Calculations on the (011) surface of Co$_5$MgY$_{12}$ in #71 with r2SCAN meta-GGA yield a WF of 3.2 eV.

Calculations on the (211) surface of PbNi$_6$La$_{12}$ in #204 (NM calculation) with r2SCAN meta-GGA yield a surface formation energy of 0.9 J m⁻².

With HSE06 hybrid DFT, we obtain for chalcopyrite GaLiTe$_2$ a calculated E$_g$ of 2.5 eV. When it is measured, the band gap is 2.41 eV.

With HSE06 fit to orders, we obtain for Ca2CoTeO6 in P21/c (transition: Néel) a T_N^MF (HSE06, energy mapping) of 17 K, a θ$_{CW}$ (HSE06, fit to magnetic configurations) of -33 K, a spin-wave bandwidth (HSE06, total-energy mapping) of 5 meV and a spin-wave velocity v$_{sw}$ from exchange constants fitted to magnetic orders in HSE06 of 2.7 km/s.

With AFQMC on cohesion (with the RPA's size correction), we obtain for Ba2ZnTeO6 in Fm-3m an E$_{coh}$ (AFQMC) of 4.66 eV/atom and a correlation share of E$_{coh}$ of 46 %.

With r2SCAN meta-GGA, we obtain for Rh$_4$YGe$_6$ in #121 a shear modulus G of 63 GPa and an elastic modulus (E) of 166 GPa.

Calculations on Sc$_4$AsS$_3$ in #139 with r2SCAN+rVV10 yield an average volume per atom of 18 Å³ per atom.

Calculations on the (310) surface of MnO2 in I4/m with r2SCAN+U yield a surface formation energy of 1.1 J m⁻².

With r2SCAN meta-GGA, we obtain for Ni$_2$ScSi$_2$ in #139 a ρ$_{calc}$ of 5.29 g cm⁻³, a ΔE vs. competing phases of -36 meV atom⁻¹, a cohesive energy per atom of 5.33 eV/atom and a DOS at E$_F$ of 0.68 per eV per atom.

Calculations on Sc$_4$Ca$_2$SrO$_9$ in #155 with r2SCAN meta-GGA yield a ρ$_{calc}$ of 3.89 g cm⁻³ and a cohesive energy per atom of 6.51 eV/atom.

With r2SCAN+rVV10, we obtain for WCs$_2$Se$_4$ in #62 a net magnetic moment μ of 0.0 μB per atom.

Calculations on the (105) surface of Ni$_2$KS$_2$ in #139 with r2SCAN meta-GGA yield a surface formation energy of 0.4 J m⁻².

Calculations on Al$_2$PtLi in #225 with DFT (PBEsol) yield a ρ$_{calc}$ of 7.73 g cm⁻³, a ΔE vs. competing phases of -17 meV atom⁻¹ and a DOS at E$_F$ of 0.24 per eV per atom.

With r2SCAN meta-GGA, we obtain for C14 Laves phase Re$_2$Sc an E$_{form}$ of -0.4 eV/atom.

Calculations on PtFeSr$_4$O$_8$ in #65 with HSE06 hybrid DFT yield a net magnetic moment μ of 0.0 μB per atom.

Calculations on the (111) surface of MoNbC in #43 with r2SCAN meta-GGA yield a surface formation energy of 2.9 J m⁻².